Simulation summary

In experiments on Zn0.40Cd0.60Te (alloy, F-43m), the band gap is 1.84 eV (film, 4.5 K, exciton photoluminescence plus binding energy). We ran HSE06 hybrid DFT on Cd3Zn2Te5 in Cm and found that its calculated smallest direct gap is 1.826 eV.